First-principles data

According to PET-MAD-S 1.6 (machine-learned potential), KNa2VO4 (space group I-42m) has an elastic stiffness c44 of 21.23 GPa, a Poisson's ratio (Voigt–Reuss–Hill average) of 0.309, a polycrystalline P-wave velocity of 5.124 km s⁻¹, a polycrystalline shear wave velocity of 2.692 km s⁻¹ and a Debye temperature (elastic) of 364.4 K.

According to MACE-MPA-0 (machine-learned potential), tetragonal ZrMnNi6 intermetallic (space group P4/mmm) has an elastic stiffness c44 of 115.8 GPa, a Poisson's ratio (Voigt–Reuss–Hill average) of 0.296, a polycrystalline P-wave velocity of 6.064 km s⁻¹, a polycrystalline shear wave velocity of 3.262 km s⁻¹ and a Debye temperature (elastic) of 468.1 K.

At the SevenNet-0 (machine-learned potential) level, Ag2InGaS4 (space group P-3m1) shows an elastic stiffness c44 of 2.40 GPa and a Poisson's ratio (Voigt–Reuss–Hill average) of 0.403.

According to SevenNet-l3i5 (machine-learned potential), trigonal magnesium copper zinc oxide MgCuZn4O6 (space group P3) has an elastic stiffness c44 of 27.58 GPa, a Poisson's ratio (Voigt–Reuss–Hill average) of 0.388, a polycrystalline P-wave velocity of 5.585 km s⁻¹, a polycrystalline shear wave velocity of 2.388 km s⁻¹ and a Debye temperature (elastic) of 347.9 K.

According to PET-OMat-S (machine-learned potential), InAlPAs (space group P3m1) has an elastic stiffness c44 of 28.02 GPa, a Poisson's ratio (Voigt–Reuss–Hill average) of 0.274, a Vickers hardness (empirical model) of 4.937 GPa, a polycrystalline P-wave velocity of 5.046 km s⁻¹, a polycrystalline shear wave velocity of 2.814 km s⁻¹ and a Debye temperature (elastic) of 319.4 K.

At the MACE-MPA-0 (machine-learned potential) level, HfPd2In (space group P4/mmm) shows an elastic stiffness c44 of 34.70 GPa, a Poisson's ratio (Voigt–Reuss–Hill average) of 0.330, a polycrystalline P-wave velocity of 3.544 km s⁻¹, a polycrystalline shear wave velocity of 1.784 km s⁻¹ and a Debye temperature (elastic) of 225.0 K. Experiment gives HfPd2In (Heusler, Fm-3m) a Debye temperature of 243 K (ceramic, calorimetric, specific heat).

According to PET-MAD-S 1.6 (machine-learned potential), tetragonal CsIF (space group I4/mmm) has an elastic stiffness c44 of 3.55 GPa, a Poisson's ratio (Voigt–Reuss–Hill average) of 0.337, a polycrystalline P-wave velocity of 2.457 km s⁻¹, a polycrystalline shear wave velocity of 1.217 km s⁻¹ and a Debye temperature (elastic) of 125.1 K.

According to r2SCAN, hexagonal LaFe2Pb intermetallic (space group P6_3/mmc) (remark: doubtful) has an elastic stiffness c44 of 22.31 GPa, an orbital contribution to the magnetic moment of the most magnetic element of 0.088 μ_B, a Poisson's ratio (Voigt–Reuss–Hill average) of 0.337, a polycrystalline P-wave velocity of 3.430 km s⁻¹, a polycrystalline shear wave velocity of 1.703 km s⁻¹ and a Debye temperature (elastic) of 200.3 K.

According to MACE-MPA-0 (machine-learned potential), hexagonal indium tin arsenide In2SnAs (space group P6_3/mmc) has an elastic stiffness c44 of 13.38 GPa, a Poisson's ratio (Voigt–Reuss–Hill average) of 0.387, a polycrystalline P-wave velocity of 2.954 km s⁻¹, a polycrystalline shear wave velocity of 1.271 km s⁻¹ and a Debye temperature (elastic) of 143.5 K.

At the PET-OMat-S (machine-learned potential) level, Nb4TaC5 (space group I4/m) shows an elastic stiffness c44 of 124.1 GPa, a Poisson's ratio (Voigt–Reuss–Hill average) of 0.269, a polycrystalline P-wave velocity of 7.503 km s⁻¹, a polycrystalline shear wave velocity of 4.220 km s⁻¹ and a Debye temperature (elastic) of 621.3 K.

At the PET-OMat-S (machine-learned potential) level, tetragonal Ga3PAs2 (space group I-4m2) (lattice fixed to that of In3PAs2) shows an elastic stiffness c44 of 31.15 GPa, a Poisson's ratio (Voigt–Reuss–Hill average) of -0.031, a polycrystalline P-wave velocity of 3.834 km s⁻¹, a polycrystalline shear wave velocity of 2.752 km s⁻¹ and a Debye temperature (elastic) of 290.0 K.

According to PET-OMat-S (machine-learned potential), Nb4Pd3PtSi8 (space group I-42m) has an elastic stiffness c44 of 79.91 GPa, a Poisson's ratio (Voigt–Reuss–Hill average) of 0.314, a polycrystalline P-wave velocity of 5.726 km s⁻¹, a polycrystalline shear wave velocity of 2.982 km s⁻¹ and a Debye temperature (elastic) of 399.1 K.